compound	space group	case	method	result	experiment
TlCu2PdO4	I4/mmm	-	HSE06+D3	enthalpy of formation -0.56 eV per atom	-
NaLa2Ir	P4/mmm	no spin	DFT-r2SCAN	average volume per atom 32.6 Å³/atom	-
Cs2ThMo3O12	R3	-	DFT-r2SCAN	calculated density 4.79 g cm⁻³; signed distance to the hull of all other phases (positive above) 75 meV atom⁻¹; E_coh per atom 5.73 eV per atom	Cs2ThMo3O12 (orthorhombic): density 4.69 g/cm³
RbTaN2	I-42d	-	DFT-PBE	calculated density 6.05 g cm⁻³; E_coh per atom 5.77 eV per atom	-
BaNi4O8	R-3m	-	r²SCAN+U	largest atomic magnetic moment 1.68 Bohr magnetons; μ_0M 0.00 T; magnetic energy difference ΔE = E_other − E_FM (lowest-energy other order) -1 meV per magnetic atom	-
LiCl	P6_3/mmc	nonmagnetic calculation	DFT-r2SCAN	enthalpy of formation -2.01 eV per atom	LiCl (Fm-3m): formation enthalpy -408.7 kJ/mol, or -2.1179 eV/atom (298.15 K)
Ir5Sn7	I4mm	-	DFT-r2SCAN	calculated density 12.44 g cm⁻³; signed distance to the hull of all other phases (positive above) 3 meV atom⁻¹; E_coh per atom 5.14 eV per atom; total density of states (TDOS) at E_F 0.35 per eV per atom	-
NaCrCl3	C222_1	-	r²SCAN+U+rVV10	average volume per atom 23.4 Å³/atom	-
CuNiRh2Te2	P-4m2	-	DFT-r2SCAN	average volume per atom 16.3 Å³/atom	-
CsRhO2	C2/m	-	r²SCAN+rVV10	largest atomic magnetic moment 0.48 Bohr magnetons; Fermi-level spin polarization magnitude 100 %	-
SrSnF6	Fm-3m	-	PBE0	average volume per atom 21.1 Å³/atom	-
CrB-type SrSi	Cmcm	-	DFT-r2SCAN	magnetization M 0.00 Bohr magnetons per atom	-
Ba2Ca2Fe4O9	I4/mmm	transition: Néel	PBE force theorem, Monte Carlo	T_N (magnetic force theorem) 961 K	-
TiSi2S4Br3	Imma	-	DFT-r2SCAN	calculated density 2.67 g cm⁻³; signed distance to the hull of all other phases (positive above) 28 meV atom⁻¹; E_coh per atom 4.00 eV per atom; total density of states (TDOS) at E_F 0.11 per eV per atom	-
Rb7CuF9	P4/mmm	-	DFT-r2SCAN	enthalpy of formation -2.72 eV per atom	-
PdPtSi	P4/nmm	nonmagnetic calculation	DFT-r2SCAN	calculated density 12.12 g cm⁻³; E_coh per atom 5.48 eV per atom; total density of states (TDOS) at E_F 0.146 per eV per atom	-
LiBa2IO6	Fm-3m	-	DFT-PBE	calculated density 5.91 g cm⁻³; signed distance to the hull of all other phases (positive above) -29 meV atom⁻¹; E_coh per atom 4.35 eV per atom	-
LuAuS2	R-3m	-	DFT-r2SCAN	calculated electronic band gap 2.02 eV	-
LaCoSi	I4_1md	-	DFT-r2SCAN	average volume per atom 20.8 Å³/atom	-
NbI3Br2	P-1	-	r²SCAN+D4	magnetization M 0.00 Bohr magnetons per atom	-
GdBiSc2O6	Pmn21	-	DFT-r2SCAN	enthalpy of formation -3.17 eV per atom	-
MoO3-II	P2_1/m	-	DFT-HSE06	calculated minimum direct band gap 4.29 eV	MoO3 (orthorhombic alpha-MoO3, Pnma): smallest direct gap 3.2 eV (nanostructure, diffuse reflectance spectroscopy)
CsB2F7	Fdd2	-	DFT-PBE	magnetization M 0.00 Bohr magnetons per atom	-
UB2C	Pmma	-	DFT-r2SCAN	largest atomic magnetic moment 1.46 Bohr magnetons; μ_0M 0.00 T; Fermi-level spin polarization magnitude 0.0 %; magnetic energy difference ΔE = E_other − E_FM (lowest-energy other order) -60 meV per magnetic atom	-
MnCrWO6	P4_2nm	-	r²SCAN+U	enthalpy of formation -2.19 eV per atom	-
ordered Na0.25Li0.75Cl	Pm-3m	-	PBE0	calculated electronic band gap 7.98 eV	-
Bi4Si3O12	P-43m	-	DFT-PBE	enthalpy of formation -1.75 eV per atom	-
Rb2TcI6	P2_1/c	-	r²SCAN+rVV10	magnetization M 0.00 Bohr magnetons per atom	-
Li2BaZn2O4	P4/m	-	TASK	calculated TASK lowest direct band gap minus fundamental band gap 0.00 eV	-
Mg3N2	P6_3/mmc	-	DFT-r2SCAN	magnetization M 0.00 Bohr magnetons per atom	-
LaCu3Mn4O12	P-1	-	DFT-r2SCAN	largest atomic magnetic moment 3.28 Bohr magnetons; μ_0M 0.60 T; Fermi-level spin polarization magnitude 100 %; magnetic energy difference ΔE = E_other − E_FM (lowest-energy other order) -8 meV per magnetic atom	-
GdPt2Sn	P6_3/mmc	-	r²SCAN+rVV10	shear modulus μ 54 GPa; modulus of elasticity 144 GPa	-